DFT results

Compound; Space group; Case; Theory; Magnetization M [Bohr magnetons per atom]; lab value
Pb2FeNbO6; P4/mmm; +1% biaxial strain in the (100) plane, other dimensions held; PBE; 0.42; -
NiPt; R-3m; under +4.5% shear between [0001] and [11-20]; PBE; 0.50; unstrained Ni0.5Pt0.5 (alloy, Fm-3m): saturation moment per atom = 0.22 μB (average moment per atom)
Fe; I4/mmm; [100] axis strained uniaxially by -1.6%; PBE; 0.00; Fe (bct, I4/mmm): saturation moment per atom = 2.2 μB (40 K, 0.8 nm film on MgO(001), Au capped, polarised neutron reflection)
TiReS3Se; P3m1; -3% equibiaxial strain in (0001); LDA; 0.00; -